## AgSbTe2 (R-3m)
r²SCAN+rVV10 results
shear modulus μ: 21.1 GPa
elastic modulus: 56.5 GPa
Poisson's coefficient ν: 0.34
density ρ: 7.24 g cm⁻³
modulus of hydrostatic compression: 57.3 GPa
universal elastic anisotropy index: 0.74
experimental value: AgSbTe2 (Fm-3m): density = 7.12 g/cm³ (composition possibly Ag19Sb29Te52); AgSbTe2 (rocksalt (B1), disordered Ag/Sb, Fm-3m): bulk modulus = 45 GPa (powder, 300 K, high-pressure X-ray diffraction)

## C$_{12}$H$_{8}$Cl$_{2}$CoN$_{4}$S$_{2}$ (P-1)
r²SCAN+rVV10 results
shear modulus μ: 6.0 GPa
elastic modulus: 15.8 GPa
Poisson's coefficient ν: 0.32
density ρ: 1.85 g cm⁻³
modulus of hydrostatic compression: 13.7 GPa
universal elastic anisotropy index: 4.0

## MgTeF$_{6}$ (R-3)
r2SCAN results
shear modulus μ: 22.8 GPa
elastic modulus: 47.7 GPa
Poisson's coefficient ν: 0.04
density ρ: 3.86 g cm⁻³
modulus of hydrostatic compression: 13.4 GPa
universal elastic anisotropy index: 4.4

## Mg$_{3}$In$_{4}$Sn (C2/m)
r2SCAN results
shear modulus μ: 10.6 GPa
elastic modulus: 29.5 GPa
Poisson's coefficient ν: 0.40
density ρ: 5.68 g cm⁻³
modulus of hydrostatic compression: 46.8 GPa
universal elastic anisotropy index: 0.96

## Ni2Pt3Zn (P4/mmm)
r2SCAN results
shear modulus μ: 85.6 GPa
elastic modulus: 226 GPa
Poisson's coefficient ν: 0.32
density ρ: 15.8 g cm⁻³
modulus of hydrostatic compression: 212 GPa
universal elastic anisotropy index: 0.60

## WAl$_{12}$ (Im-3)
r2SCAN results
shear modulus μ: 64.1 GPa
elastic modulus: 157 GPa
Poisson's coefficient ν: 0.23
density ρ: 3.93 g cm⁻³
modulus of hydrostatic compression: 96.7 GPa
universal elastic anisotropy index: 0.00
experimental value: density = 3.88 g/cm³ (cubic)

## ordered Sn$_{0.5}$Ge$_{0.5}$F$_{3}$ (C2/c)
r2SCAN results
shear modulus μ: 18.3 GPa
elastic modulus: 43.1 GPa
Poisson's coefficient ν: 0.18
density ρ: 4.61 g cm⁻³
modulus of hydrostatic compression: 21.8 GPa
universal elastic anisotropy index: 2.3

## NiRu2Ga3 (Cmmm)
r2SCAN results
shear modulus μ: 99.0 GPa
elastic modulus: 256 GPa
Poisson's coefficient ν: 0.29
density ρ: 9.98 g cm⁻³
modulus of hydrostatic compression: 206 GPa
universal elastic anisotropy index: 0.07